Simulation summary

| Compound | Space group | System | Theory | Remark | Cell volume per atom [Å^3/atom] | measured |
|---|---|---|---|---|---|---|
| orthorhombic Na2 O4 Pb1 Si1 | Pmmm | - | PBE+D3(BJ) | - | 11.6 | - |
| orthorhombic Co1 O4 V1 | Cmmm | - | MACE-MPA-0 (machine-learned potential) | - | 10.3 | - |
| trigonal Ba2 Ca1 O9 Sn3 | P-3m1 | - | SevenNet-0 (machine-learned potential) | - | 14.3 | - |
| NbCrN2 | Pmm2 | - | GGA-PBE | - | 9.7 | - |
| rhombohedral Ag5 Ge2 | R-3m | - | MACE-MPA-0 (machine-learned potential) | - | 19.0 | - |
| orthorhombic Al1 N3 Y2 | Immm | - | r²SCAN | - | 12.7 | - |
| W2MoReS8 | P3m1 | -0.8% biaxial strain in the (11-20) plane | GFN1-xTB (tight binding) | doubtful: it relaxed to a cell whose proportions differ from the given one's by over 8% | 17.1 | - |
| cubic Mn3 N1 Rh1 | Pm-3m | at 6 GPa | r²SCAN | - | 10.2 | - |
| cubic Al1 N4 Ti3 | Pm-3m | - | GGA-PBE | - | 9.4 | - |
| alpha-elemental tin | - | - | MS2 | - | 34.7 | volume = 34.19 Å³/atom (diffraction) |
| CoPt4Al7 | P2/m | at 4 GPa | PET-MAD-S 1.6 (machine-learned potential) | - | 16.3 | - |
| ZrPtSe4 | P2/m | at 2 GPa | rev-vdW-DF2 | - | 21.9 | - |